- Ag₂PbGeCl₆ (space group R3, no. 146): r²SCAN+rVV10+SOC volume 26.4 Å³ per atom
- Rb₄TlBr₅ (space group I4, no. 79): r2SCAN volume 40.6 Å³ per atom
- chalcopyrite AgAlS2 (space group I-42d), +1.2% biaxial strain in the (001) plane: PBEsol+D3(BJ) volume 20.4 Å³ per atom; vs measured: unstrained AgAlS2 (I-42d): volume 20.80 Å³/atom (diffraction)
- CaLaNO (space group R3m, no. 160): r2SCAN volume 16.6 Å³ per atom
- MgSnTe₂ (space group R-3m, no. 166), under an applied pressure of 1 GPa: HSE06 volume 28.6 Å³ per atom
- Na₇SbO₆ (space group R3, no. 146): PBEsol volume 13.1 Å³ per atom
- Li₂CdGeS₃Se (space group Cm, no. 8): SevenNet-0 (machine-learned potential) volume 22.6 Å³ per atom
- MgZnSe2 (space group R-3m), -1% biaxial strain in the (0001) plane: AM05 volume 19.1 Å³ per atom
- TaPd₂P₂ (space group P-3m1, no. 164): PBEsol volume 15.4 Å³ per atom
- Cs₂Sn₂Cl₅I (space group Amm2, no. 38), under biaxial strain of -1% in the (001) plane: HSE06 volume 38.0 Å³ per atom
- Al₃P₂Sb (space group P3m1, no. 156): mBEEF volume 23.1 Å³ per atom
- Sc₂HgIn (space group Fm-3m, no. 225): HISS volume 21.9 Å³ per atom
- Cu2GaGe3 (space group P-4m2): WC volume 16.6 Å³ per atom
- Na₂PbBr₄ (space group Cmmm, no. 65): PET-OMAD-S (machine-learned potential) volume 31.1 Å³ per atom
- GaAl2Sb3 (space group I-4m2): MS0 volume 29.5 Å³ per atom
- K3RbIn2Sb2 (space group Pm): HISS volume 38.1 Å³ per atom
- Cs₄TlI₄Cl (space group I4, no. 79), -1.6% strain applied along the [100] axis: LDA volume 47.4 Å³ per atom
- Sc₆Ga₂C (space group Fm-3m, no. 225): PET-OMAD-S (machine-learned potential) volume 18.8 Å³ per atom
- ICl3 (space group P-1), at 4 GPa: PBEsol+D3 volume 23.3 Å³ per atom; vs measured: ICl3 (P-1) at ambient pressure: volume 29.24 Å³/atom (123 K, diffraction)
- MoTa₂NbC₄ (space group Pmmm, no. 47): r2SCAN volume 11.0 Å³ per atom
- L12 Pt₃Sn (space group Pm-3m, no. 221), under biaxial strain of -0.5% in the (111) plane: HISS+SOC volume 15.9 Å³ per atom; vs measured: unstrained Pt3Sn (Pm-3m): volume 16.00 Å³/atom (diffraction)
- Cs₂SeI₄ (space group I4/mmm, no. 139), under biaxial strain of -3% in the (001) plane: r2SCAN volume 50.9 Å³ per atom
- Rh2B3 (space group P63/mmc): HSE06 volume 9.6 Å³ per atom
- RbCrF₆ (space group R-3, no. 148), under biaxial strain of -2.4% in the (0001) plane: LDA+U volume 12.8 Å³ per atom